Simulation summary

LuScCr4Si4 (lutetium scandium chromium silicide) (space group C2/m) | r²SCAN | shear modulus: 64 GPa | Young's modulus: 159 GPa
Ca2SnS4 (calcium tin sulfide) (space group Pbam) | r2SCAN+rVV10 | net moment: 0.00 μB per atom
Ni18AlO38 (nickel aluminum oxide) (space group R-3), (0001) surface, NSP calculation | r²SCAN | work function: 8.63 eV
CaLa2IrO6 (calcium lanthanum iridium oxide) (space group P2_1/c) | r2SCAN+rVV10 | energy of formation: -2.85 eV per atom
Ag4Cu5O10 (silver copper oxide) (space group P-1) | r²SCAN | density: 6.48 g/cm³ | energy above competing phases: 43 meV/atom | cohesive energy: 3.59 eV/atom | states at Fermi level: 0.32 per eV per atom
SiSeF8 (space group P3) | r2SCAN+rVV10 | net moment: 0.00 μB per atom
FeGaAlRhO6 (space group Cm) | r2SCAN+U | density: 5.45 g/cm³ | energy above competing phases: 53 meV/atom
Zn3RuO5 (zinc ruthenium oxide) (space group Pmma) | r2SCAN+U | largest atomic moment: 1.25 μB | magnetisation: 0.00 T | lead of parallel spins over the best other order: -38 meV per magnetic atom
MnP-type NiGe, (0 0 1) surface, NSP calculation | r²SCAN | work function: 4.55 eV
MnNiAl (space group I4mm) | r²SCAN | energy of formation: -0.37 eV per atom
La2Fe3Si4 (lanthanum iron silicide) (space group Cmcm) | r²SCAN | energy of formation: -0.52 eV per atom
Ti3Nb2Sb (titanium niobium antimonide) (space group Ama2) | r²SCAN (remark: the magnetic order is undecided) | largest atomic moment: 0.66 μB | magnetisation: 0.17 T | size of the spin polarisation at Fermi level: 23 % | lead of parallel spins over the best other order: 2 meV per magnetic atom
V3Sb4 (vanadium antimonide) (space group Fmmm) | r2SCAN+rVV10 | largest atomic moment: 0.69 μB | magnetisation: 0.00 T | size of the spin polarisation at Fermi level: 0.00 % | lead of parallel spins over the best other order: -4.1 meV per magnetic atom
InW2N5 (indium tungsten nitride) (space group Pbam) | r²SCAN | net moment: 0.00 μB per atom
PdIn2Se4 (space group C2/c) | r2SCAN+rVV10 | density: 6.28 g/cm³ | energy above competing phases: 54 meV/atom | cohesive energy: 3.47 eV/atom | states at Fermi level: 0.24 per eV per atom
WRuSi (tungsten ruthenium silicide) (space group Pnma), (2 1 0) surface | r²SCAN | work function: 4.83 eV
HgReCl6 (space group R-3) | r2SCAN+rVV10 | volume: 23.4 Å³ per atom
Cu4Mn3FeIn8O20 (space group Pm) | r2SCAN+U | net moment: 0.00 μB per atom
h-ScN | r²SCAN | energy of formation: -2.06 eV per atom [experimental value: ScN (Fm-3m): formation enthalpy = -313.8 kJ/mol (298.15 K)]
Fe2OF4 (space group P2_1/c), transition: Néel | HSE06 fit to orders | mean-field Néel temperature by the fit to orders in HSE06: 574 K | Curie-Weiss temperature by the fit to orders in HSE06: -668 K | magnon bandwidth by the fit to orders in HSE06: 73 meV | magnon speed by the fit to orders in HSE06: 12.5 km/s
NiPtS2 (nickel platinum sulfide) (space group Pm) | r2SCAN+rVV10 | energy of formation: -0.49 eV per atom
Li2C2 (space group Immm) | r²SCAN | energy of formation: -0.08 eV per atom [experimental value: formation enthalpy = -59.4 kJ/mol (give or take 0.022, at 298 K, from the heat of hydrolysis)]
Cu3FeGaRh3O9 (space group P3m1) | r2SCAN+U | gain of a non-collinear order with the crystal held: 0.0 meV per magnetic atom
SrFe4Si2P2 (space group I4/mmm) | r²SCAN | density: 5.73 g/cm³ | energy above competing phases: 122 meV/atom | cohesive energy: 4.50 eV/atom | states at Fermi level: 0.34 per eV per atom
TiRuTeO7 (space group C222_1) | r2SCAN+rVV10 | net moment: 0.00 μB per atom
CuCoSe2 (copper cobalt selenide) (space group R3m), NSP calculation | r²SCAN | calculated band gap: 0.00 eV
TcAlC2 (technetium aluminum carbide) (space group P6_3/mmc) | r²SCAN | volume: 9.4 Å³ per atom
BiGaO3 (space group P63/mmc) | r²SCAN | density: 8.07 g/cm³ | energy above competing phases: 162 meV/atom | cohesive energy: 4.27 eV/atom
La-Ru-Pt compound La4RuPt3 (space group Pmm2) | r²SCAN | energy of formation: -0.99 eV per atom
NiTi2NbN5 (space group P-1) | r²SCAN | net moment: 0.00 μB per atom
Mo5N4 (space group P21/c) | PET-MAD, harmonic, on a structure that the potential relaxed and DFT didn't | lowest optical phonon at Γ (negative if imaginary) by a learned potential: 48 cm⁻¹ | highest phonon at Γ without the LO shift by a learned potential: 582 cm⁻¹ | lowest phonon among the waves that double the cell (negative if imaginary) by a learned potential: 25 cm⁻¹ | most imaginary phonon (negative, or 0 if there is none) by a learned potential: 0 cm⁻¹ | top of the phonon spectrum by a learned potential: 587 cm⁻¹ | mean phonon frequency by a learned potential: 321 cm⁻¹
Fe2GeO5 (space group C2/c) | r²SCAN | lead of the best altermagnetic order over the best other: -22.0 meV per magnetic atom